Simulation summary

PET-OMat-S (machine-learned potential) predicts that Ga7N2P2As3 in R3m (+0.75% (0001) biaxial strain) has a frequency of the lowest Γ-point optical mode (negative values denote imaginary frequencies) of 36.61 cm-1.
DFT-r2SCAN gives Cu3Sn2Pb in R32 (at the lattice parameters of Ir3Sn2Pb) a calculated E_g of 0.00 eV.
DFT-r2SCAN gives CdB2O4 in Cccm a volume of 9.4 A^3/atom.
DFT-HSE06 gives NiCuTe in F-43m a formation enthalpy of -0.18 eV atom⁻¹.
PBEsol+DMFT predicts that CaRhZn2 in R3m has a maximum long-time d-shell magnetic moment in the paramagnetic phase of 0.025 μB, an instantaneous d-shell moment (maximum over sites) of 0.924 μB and a quasiparticle mass enhancement 1/Z of 1.030.
PET-OMAD-S (machine-learned potential) predicts that Cu2HgSiSSe3 in Cm has a volume of 21.1 A^3/atom.
DFT-r2SCAN gives Ba3NF3 in Pm-3m a directional harmonic mean hole mass ⟨1/m_h*⟩⁻¹ of 0.481 m0.
LAK predicts that NbMo3 in Immm has a near-Fermi-level density of states (DOS, window half-width ≈ 0.2 eV) of 0.470 states/eV per atom and a mean Fermi speed of 7.164 10⁵ m/s.
GFN1-xTB (tight binding) gives GaAl3P3Sb in R3m a shear modulus (VRH average) of 32.04 GPa, a modulus of elasticity (Hill average) of 83.56 GPa, a C11 of 120.1 GPa, a C12 of 50.45 GPa, a C13 of 43.02 GPa and a C33 of 126.5 GPa.
WC predicts that LiRhS2 in P-3m1 has a volume of 15.6 A^3/atom.
DFT-PBEsol predicts that ZnTiF6 in Fm-3m has a volume of 14.6 A^3/atom.
PET-MAD-S 1.6 (machine-learned potential) gives LaNiO3 in Imma (strained +0.75% in shear between [010] and [001]) a frequency of the lowest Γ-point optical mode (negative values denote imaginary frequencies) of 60.23 cm-1.
DFT-PBEsol gives B2NP in P-4m2 (at a pressure of 4 GPa) (remark: without LO-TO splitting) a highest-frequency Γ mode without LO–TO splitting of 926 cm-1.
DFT-HSE06 predicts that V2AlC in R-3m has a frequency of the lowest Γ-point optical mode (negative values denote imaginary frequencies) of 179.5 cm-1.
r2SCAN+SOC predicts that V3B2 in P4/mbm has a formation enthalpy of -0.80 eV atom⁻¹. Experimentally, V3B2 (P4/mbm) has a formation enthalpy of -303.76 kJ/mol (298 K).
DFT-r2SCAN predicts that Sc3Pb in P63/mmc has a volume of 23.5 A^3/atom.
DFT-PBEsol predicts that BeZn2Te3 in P3m1 (at a pressure of 1.5 GPa) has a volume of 25.3 A^3/atom.
DFT-r2SCAN gives PbSn4Te5 in C2/m a ρ of 6.675 g/cm3, an average nearest-neighbor distance of 3.182 angstrom, a unit cell dimension a of 15.02 angstrom, a unit-cell parameter b of 4.527 angstrom, a lattice parameter c of 11.10 angstrom and a β angle of the conventional unit cell of 119.5 degrees.
DFT-r2SCAN predicts that MgYPt2Al2 in P-3m1 has a volume of 18.2 A^3/atom.
DFT (LDA) gives NbNiSi in I4/mmm (on the lattice of ZrNiSi) a near-Fermi-level density of states (DOS, window half-width ≈ 0.2 eV) of 0.779 states/eV per atom.
HISS gives alpha-SnS in Pnma a volume of 25.3 A^3/atom. Measurements on SnS (Pnma) find a volume of 24.31 Å³/atom (diffraction).
DFT-PBEsol gives MgLiCuSnS4 in I-4 a frequency of the lowest Γ-point optical mode (negative values denote imaginary frequencies) of 79.74 cm-1.
optB88-vdW predicts that YNb2B6 in P6/mmm has a calculated E_g of 0.00 eV.
DFT-r2SCAN gives SrO2 in Immm a formation enthalpy of -2.08 eV atom⁻¹. In the lab, SrO2 (tetragonal, I4/mmm) shows a formation enthalpy of -633.5 kJ/mol, or -2.189 eV/atom (298 K).